Computed values

- InGaO3 II, structure relaxed at the r²SCAN level: PBE0 theoretical smallest direct band-gap energy E_g,dir 4.20 eV [lab value: InGaO3 (β-Ga2O3 type, C2/m): band gap 3.3 eV (approximate)]
- zircon-type LuVO4, structure relaxed at the r²SCAN level: mBJ theoretical smallest direct band-gap energy E_g,dir 3.80 eV [lab value: band gap 3.76 eV (optical absorption)]
- Pb2VO2(SeO3)2Cl (P2_1): B3LYP theoretical smallest direct band-gap energy E_g,dir 3.31 eV
- AgIO3 (Pca2_1), based on the r²SCAN-rVV10 crystal structure: LC-ωPBE theoretical smallest direct band-gap energy E_g,dir 9.32 eV [lab value: band gap 3.4 eV (approximate value)]
- zinc-blende BP (F-43m), on the r2SCAN structure: r2SCAN0 theoretical smallest direct band-gap energy E_g,dir 5.08 eV [lab value: BP (F-43m): smallest direct gap 4.25 eV (film, photo- and electroreflectance)]
- CsGeI3 (R3m), based on the r²SCAN-rVV10 crystal structure: evGW0 theoretical smallest direct band-gap energy E_g,dir 1.51 eV [lab value: band gap 1.6 eV]
- titanite-type CaSi2O5: PBE0 theoretical smallest direct band-gap energy E_g,dir 7.94 eV
- AuCl3 (P2_1/c): vdW-DF2 theoretical smallest direct band-gap energy E_g,dir 0.89 eV
- K2Au2SnS4 (P-1), based on the r²SCAN-rVV10 crystal structure: mTASK theoretical smallest direct band-gap energy E_g,dir 3.20 eV
- Mn2O3 (Pbca): r2SCAN+D3 theoretical smallest direct band-gap energy E_g,dir 0.53 eV [lab value: Mn2O3 (ζ, perovskite, P-1): band gap 0.45 eV (direct)]
- Aurivillius-phase SrBi2Nb2O9 (Cmc2_1), structure relaxed at the r²SCAN level: HSE06 with spin-orbit coupling theoretical smallest direct band-gap energy E_g,dir 3.67 eV [lab value: band gap 3.43 eV (orthorhombic)]
- monoclinic KClO3 (P21/m): BLYP theoretical smallest direct band-gap energy E_g,dir 5.34 eV [lab value: band gap 8.0 eV (reflection and photoemission yield spectra)]